## GeSc2SeTe3 in Imm2, biaxially strained by -3.6% in the (001) plane
SevenNet-l3i5 (machine-learned potential) results
mean atomic volume: 27 A^3/atom

## Cu2CdSnO4 in C2/m, +0.75% biaxial strain in the (001) plane
MACE-MPA-0 (machine-learned potential) results
mean atomic volume: 15 A^3/atom

## diamond (C)
r²SCAN+D3(BJ) results
mean atomic volume: 6 A^3/atom
expt.: volume 5.67 Å³/atom (diffraction)

## CaMg2PBi in P3m1
PBE results
mean atomic volume: 26 A^3/atom

## CoPdZnIn in F-43m, at 4 GPa
PET-OMat-S (machine-learned potential) results
mean atomic volume: 15 A^3/atom

## ScYO3 in P3m1
MS2 results
mean atomic volume: 12 A^3/atom

## HgZnS2 in P63mc, at 4.5 GPa
r²SCAN results
mean atomic volume: 21 A^3/atom

## GaAlN2O8 in C2
SevenNet-l3i5 (machine-learned potential) results
mean atomic volume: 11 A^3/atom